Calculated properties

orthorhombic lanthanum scandate in Pnma, no. 62, (001) in-plane biaxial strain of +1.6% by r²SCAN+SOC -> volume 13.6 Å³/atom [measured: unstrained LaScO3 (Pnma): volume = 13.31 Å³/atom (diffraction)]
Pb3Sn3S4Se2 in P3m1, no. 156 by GGA-PBEsol (remark: without LO-TO splitting) -> highest zone-center phonon 231 cm-1